Computed values

When GeSeS (space group I2₁2₁2₁, orthorhombic) is calculated with DFT-HSE06, the computed electronic band gap is 2.88 eV.
When TiAsH (space group P6̄m2, hexagonal) is calculated with r²SCAN+rVV10, the computed electronic band gap is 0.00 eV.
We ran DFT-HSE06 on MgCdSn₂P₄ (space group I4̄, tetragonal) and found that its computed electronic band gap is 1.67 eV.
We ran DFT-HSE06 on Ag₂HgSiTe₂S₂ (space group C2, monoclinic) and found that its computed electronic band gap is 1.24 eV.
We ran DFT-HSE06 on Al2AsP (space group P-4m2) and found that its computed electronic band gap is 1.91 eV.
When AgIn₂SbTe₂ (space group I4̄m2, tetragonal) is calculated with r²SCANh, the computed electronic band gap is 0.57 eV.
We ran r²SCANh on Sr₁₆SnGe₁₅O₄₈ (space group Fm3̄m, cubic) and found that its computed electronic band gap is 2.06 eV.
We ran DFT-r2SCAN on CuTi₈O₁₀(O₂)(SO₄)₇ (space group P1, triclinic) and found that its computed electronic band gap is 0.71 eV.
We ran DFT-HSE06 on Cs₂NaVO₄ (space group P2₁/m, monoclinic) and found that its computed electronic band gap is 5.58 eV.
When Cu3TaTeSe3 (space group R3m) is calculated with HSE06+D3, the computed electronic band gap is 2.10 eV.
We ran DD-RSH-CAM with spin-orbit coupling on Mg₂CdO₃ (space group Immm, orthorhombic) and found that its computed electronic band gap is 4.63 eV.
When Li₁₂Pa₃MoSe₁₆ (space group P1, triclinic) is calculated with DFT-HSE06, the computed electronic band gap is 1.27 eV.
When Zn₁₆Hf₁₅VO₄₈ (space group P1, triclinic) is calculated with DFT-HSE06, the computed electronic band gap is 3.19 eV.
When Ba₁₆O₁₅S (space group Im3̄m, cubic) is calculated with r²SCAN0, the computed electronic band gap is 4.24 eV.
We ran DFT-r2SCAN on CaLaAl3O7 (space group P21) and found that its computed electronic band gap is 5.02 eV.
We ran DFT-HSE06 on Ag(C4H6N2S)(NO3) (space group P-1) and found that its computed electronic band gap is 4.16 eV.
When AlZr₆N₄ (space group Cmcm, orthorhombic) is calculated with DFT-HSE06, the computed electronic band gap is 0.00 eV.
We ran evGW0 on MgCd₂Se₃ (space group Imm2, orthorhombic) and found that its computed electronic band gap is 2.73 eV.
We ran DFT-HSE06 on Li₅ScO₄ (space group P2/m, monoclinic) and found that its computed electronic band gap is 5.71 eV.
In the lab, Ag2CdGeS4 (Pna21) shows an optical gap of 2.32 eV (at an unstated temperature, by diffuse reflectance spectroscopy). When Ag2CdGeS4 (space group I-4) is calculated with r²SCAN+rVV10, the computed electronic band gap is 1.25 eV.
As measured, GeSe (Pnma) has a band gap of 1.16 eV (orthorhombic). When alpha-germanium selenide is calculated with HSE06+D3, the computed electronic band gap is 1.38 eV.
We ran DFT-HSE06 on Sr3MoO6 (space group R-3) and found that its computed electronic band gap is 3.94 eV.
When NaIn2AsSe2 (space group I-4m2) is calculated with DFT-HSE06, the computed electronic band gap is 1.34 eV.
When SnGe₂O₆ (space group C2/c, monoclinic) is calculated with an optimally tuned hybrid with spin-orbit coupling, the computed electronic band gap is 5.46 eV.